With PET-OMAD-S (machine-learned potential), we obtain for ordered Ba1.5Sr0.5N2Cl (P1, triclinic) a mean atomic volume of 21.9 Å^3/atom.

Calculations on ordered Na0.75Li0.25H (Pm-3m, cubic) with DFT-PBEsol (remark: doubtful: the cell and its end members may not have kept one structure) yield a ΔH_mix relative to LiH (Fm-3m) and NaH (Fm-3m) of 43.15 meV per atom.

Calculations on TiCo2Al3 (P4/mmm) with OFR2 yield a mean atomic volume of 12.7 Å^3/atom.

With DFT-r2SCAN, we obtain for SrC2 (C2/m) a mean atomic volume of 19.3 Å^3/atom. Measurements on SrC2 (I4/mmm) find a volume of 19.09 Å³/atom (diffraction).

Calculations on MgSbSe2Br (C2/m, monoclinic) with PET-OMat-S (machine-learned potential) (remark: without LO-TO splitting) yield a maximum zone-center phonon frequency (no LO-TO splitting) of 265 1/cm.

Calculations on ordered Mg0.5Cd0.25Zn0.25O (R-3m, rhombohedral) with DFT-PBEsol yield a zero-frequency electronic refractive index (directional average) of 2.100.

Calculations on Sr3CaS3O (Amm2, orthorhombic) with r2SCAN+D3(BJ)-ATM yield an average electron effective mass of 0.50 mₑ.

Calculations on LaIrGe (I41md) with DFT-r2SCAN yield an E_f of -0.94 eV/atom.

With DFT-r2SCAN, we obtain for ordered SrS0.2Se0.8 (I4/mmm, tetragonal) (at 1 GPa) a static dielectric constant κ of 10.3.

With optB88-vdW, we obtain for Ca2CdTe2S (Immm, orthorhombic) (using the Ca2MgTe2S cell parameters) a calculated lowest direct band-gap energy E_dir of 1.464 eV.

With AM05, we obtain for the yttrium iridium boride YIr3B2 (P6/mmm, hexagonal) (remark: doubtful: it includes the strain energy of another functional's geometry) an E_f of -0.69 eV/atom.

With SG4, we obtain for AlIn2Se2S2 (C2/m, monoclinic) a D(E) averaged from about 0.4 eV below to about 0.4 eV above E_F of 0.209 states/eV per atom and a ΔH_mix relative to In3Se2S2 (C2/m) and Al3Se2S2 (C2/m) of 32.26 meV per atom.

With DFT-r2SCAN, we obtain for PbSi5C6 (Pmm2, orthorhombic) a hole effective mass m_h* harmonically averaged over directions of 0.691 mₑ.

Calculations on zinc blende gallium antimonide (F-43m, cubic) (+2% equibiaxial strain in (001)) with DFT-PBEsol yield a directionally averaged lattice thermal conductivity κ_L at 300 K of 29.06 W m-1 K-1, a κ_L perpendicular to c at 300 K of 29.32 W m-1 K-1, a κ_L along the c axis at 300 K of 28.53 W m-1 K-1 and a lattice thermal conductivity (κ_xx + κ_yy + κ_zz)/3 at 300 K with one isotope per element of 29.75 W m-1 K-1. Measurements on unstrained GaSb (cubic, F-43m) find a thermal conductivity of 0.33 W/(cm K), or 33 W/(m K) (300 K).

With SevenNet-0 (machine-learned potential), we obtain for cadmium zirconate (Pnma, orthorhombic) (remark: without LO-TO splitting) a maximum zone-center phonon frequency (no LO-TO splitting) of 715 1/cm.

With PBEsol+DMFT, we obtain for NbAl intermetallic (Cmmm, orthorhombic) a largest paramagnetic-state d-shell local moment at long times of 0.100 μB, a max. instantaneous d moment of 1.723 μB and a quasiparticle mass renormalization of 1.099.

With DFT-HSE06, we obtain for Mn2Al (Fmmm) (remark: doubtful: a missing or small moment may come from starting with too little spin, or none) a mean atomic volume of 11.2 Å^3/atom.

With LDA (VWN), we obtain for ScPb intermetallic (Cmcm, orthorhombic) a D(E) averaged from about 0.2 eV below to about 0.2 eV above E_F of 0.669 states/eV per atom and an average Fermi velocity of 4.094 10⁵ m/s.

With AM05, we obtain for aluminum arsenate (Fd-3m, cubic) an average electron effective mass of 0.35 mₑ.

Calculations on AgPdO2 (Pmmm) with DFT-r2SCAN yield a calculated electronic band gap of 0.00 eV.

With AFQMC, we obtain for BiSO (I4/mmm) an E_coh of 3.689 eV/atom.

With optB88-vdW, we obtain for Tl2In3Cl2Br3 (Cm, monoclinic) (remark: doubtful) a hole effective mass m_h* harmonically averaged over directions of 0.385 mₑ.

With DFT-PBEsol, we obtain for RbKP2F8 (C2) (on the lattice of RbKAs2F8) a lowest zone-centre optic mode frequency (negative when imaginary) of 30.79 1/cm, a mean clamped-ion dielectric constant of 2.078 and a zero-frequency electronic refractive index (directional average) of 1.442.

Calculations on IrAl5 intermetallic (Pmmm, orthorhombic) with DFT-r2SCAN yield a mass per unit volume of 6.087 g/cc, an average distance from each atom to its closest neighbor of 2.662 Å, an a of 2.862 Å, a length of lattice vector b of 3.789 Å, a cell length c of 8.229 Å and an average distance from the Ir site to its 12 nearest neighbors of 2.724 Å.

Calculations on CuAu-ordered copper indium sulfide (+1.5% equibiaxial strain in (110)) with SevenNet-l3i5+D3(BJ) (machine-learned potential) yield an E(ε) − E(0) of 1.726 meV per atom and an average in-plane stress (tensile positive) of 0.858 GPa.

Calculations on Ni3PtAl4 intermetallic (Pmmm, orthorhombic) (using the Ru3PtAl4 cell parameters) with DFT-HSE06 yield a calculated electronic band gap of 0.00 eV.

Calculations on the gallium aluminum antimonide GaAl2Sb3 (C222_1, orthorhombic) with DFT-PBEsol yield a calculated electronic band gap of 0.88 eV.

Calculations on the potassium silver antimonide K2AgSb (Cmcm, orthorhombic) (-0.75% [100] uniaxial strain) with DFT-PBEsol yield a lowest zone-centre optic mode frequency (negative when imaginary) of 57.51 1/cm, a mean clamped-ion dielectric constant of 7.569 and a zero-frequency electronic refractive index (directional average) of 2.751.

Calculations on MoPt2 (Immm) (-1.6% biaxial strain in the (100) plane) with PET-OMat-S (machine-learned potential) yield a lowest zone-centre optic mode frequency (negative when imaginary) of 105.5 1/cm.

With DFT-HSE06, we obtain for Ga2AlB2Sb5 (R3m) an E_f of 0.14 eV/atom.

With DFT-r2SCAN, we obtain for In2Ge2Te7 (Fd-3m) a mean atomic volume of 32.1 Å^3/atom.

With DFT-HSE06, we obtain for the cesium lanthanum oxide CsLaO2 (P6_3/mmc, hexagonal) a calculated electronic band gap of 4.24 eV.